Computed values

crystal; symmetry; case; theory; remark; result; observed
cubic potassium tantalum oxide; -; at 4 GPa; DFT-PBEsol; -; volume 12 A^3/atom; KTaO3 (Pm-3m) at ambient pressure: volume 12.69 Å³/atom (298 K, diffraction)
KO; P-62m; -; DFT-PBE; -; formation energy per atom -1.0 eV per atom; K2O2 (Cmce): formation enthalpy -494.1 kJ/mol (298.15 K)
monoclinic hafnium tetrachloride; P2/c; +1% uniaxial strain along [100]; PBE+D3(BJ); -; "minimum optical phonon frequency ω_min at the Γ point (imaginary modes negative) 36.92 cm^-1; relative permittivity ε_r (electronic contribution, averaged over directions) 3.227; static refractive index n(0) averaged over directions 1.796"; -
V4TiCN4; P3m1; on the lattice of W4TiCN4; DFT-PBE; -; net magnetization 0.1 μB/atom; -
monoclinic ordered MoS0.25Te1.75; Pm; -; rev-vdW-DF2; -; "lattice parameter a 6.031 Å; unit cell dimension b 3.486 Å; c-axis length 13.98 Å; ρ 7.397 g/cm^3; mean nearest-neighbour distance 2.651 Å; ∠(a, c) of the conventional cell 90.09 °"; -
tetragonal ordered W0.75Mo0.25O3; P4; -; DFT-HSE06; -; calculated bandgap 1.8 eV; -
tetragonal NbRuSr2O6; I4/m; -1.5% biaxial strain in the (001) plane; SevenNet-l3i5 (machine-learned potential); -; "elastic strain energy 4.803 meV/atom; half-trace of the in-plane stress tensor (compression negative) -3.945 GPa"; -
rock-salt ZrN; Fm-3m; +3% biaxial strain in the (001) plane; PET-MAD-S 1.6 (machine-learned potential); -; "elastic strain energy 32.87 meV/atom; half-trace of the in-plane stress tensor (compression negative) 13.61 GPa"; -
rhombohedral ordered Ta0.5Nb0.5C; R-3m; +3% biaxial strain in the (0001) plane; PET-MAD-S 1.6 (machine-learned potential); -; "elastic strain energy 22.21 meV/atom; half-trace of the in-plane stress tensor (compression negative) 11.38 GPa"; -
orthorhombic CuRu3; Pmm2; -; DFT-PBEsol; without LO-TO splitting; highest-frequency Γ mode without LO–TO splitting 258 cm^-1; -
Sc5AlN6; P-6m2; -; PET-OMAD-S (machine-learned potential); -; volume 13 A^3/atom; -
zinc silicate phase II; -; -; DFT-PBEsol; -; volume 11 A^3/atom; Zn2SiO4 (R-3): volume 12.46 Å³/atom (diffraction)